Simulation summary

Calculations on Hf1 N3 Ti2 (space group I4/mmm) with DFT (PBE) (remark: doubtful: it includes the strain energy of another functional's geometry) yield an energy of formation of -1.81 eV/atom. As measured, NaF (Fm-3m) has a highest zone-centre phonon of 250.5 cm⁻¹. Calculations on rock salt NaF with DFT (PBEsol) (remark: without LO-TO splitting) yield a top optical phonon of 243 cm-1. With PBE+D4+U, we obtain for B3 ZnO (+3% biaxial strain parallel to (111), zero out-of-plane strain) an energy relative to the unstrained cell of 18.36 meV/atom and a mean in-plane stress, positive in tension of 9.094 GPa. With PET-OMAD-S (machine-learned potential), we obtain for cubic BaF$_2$ (-1.5% uniaxial strain parallel to [110]) an energy relative to the unstrained cell of 0.809 meV/atom and a uniaxial stress, positive in tension of -0.892 GPa. Calculations on ordered In$_{0.5}$Al$_{0.5}$N (space group I-42d) with DFT (PBEsol) yield a volume of 12.7 Å³/atom. With DFT-LDA, we obtain for Al2 Cu1 Ni1 (space group R3m) a calculated band gap of 0.00 eV. With mBJ, we obtain for Au1 K3 O1 (space group Pm-3m) (under biaxial strain of -1.5% in the (001) plane) (remark: doubtful) a hole mass (harmonic mean over directions) of 2.148 m_e. Calculations on HgZnTe2 (space group P3m1) with DFT (PBEsol) yield an elastic constant C44 of 14.73 GPa, a Poisson's ratio (Hill average) of 0.329, a longitudinal speed of sound in a polycrystal of 3.115 km/s, a transverse speed of sound in a polycrystal of 1.571 km/s and an elastic Debye temperature of 166.6 K.